First-principles data

We ran GGA-PBEsol on MgLaZn2In in I-4m2 and found that its theoretical band gap is 0.00 eV. When Sn$_{4}$CuPd$_{2}$ in No. 166 (+1.8% shear strain between [0001] and [1-100]) is calculated with r2SCAN+SOC, the theoretical band gap is 0.00 eV. We ran optB88-vdW on Ag$_{2}$SrS$_{2}$ in No. 164 and found that its theoretical band gap is 0.78 eV. Experimentally, Rb2TeBr6 (Fm-3m) has an optical gap of 2.07 eV (powder, UV-visible absorption edge). When Rb2TeBr6 in I4/m is calculated with HSE, the theoretical band gap is 2.83 eV. When Al$_{2}$Se$_{2}$Te in No. 109 (at 8 GPa) is calculated with OFR2, the theoretical band gap is 1.99 eV. As measured, unstrained Lu4Ba3O9 (R3) has a band gap of 5.64 eV (powder, diffuse reflectance). When Lu$_{4}$Ba$_{3}$O$_{9}$ in No. 146 (+1.5% shear strain between [1-100] and [0001]) is calculated with r²SCAN, the theoretical band gap is 3.95 eV. When Y$_{2}$CN$_{2}$O$_{2}$ in No. 164 (+3% biaxial strain in the (0001) plane, other dimensions held) is calculated with GGA-PBEsol, the theoretical band gap is 3.76 eV. We ran HSE on LiKGeCl$_{6}$ in No. 216 and found that its theoretical band gap is 3.31 eV.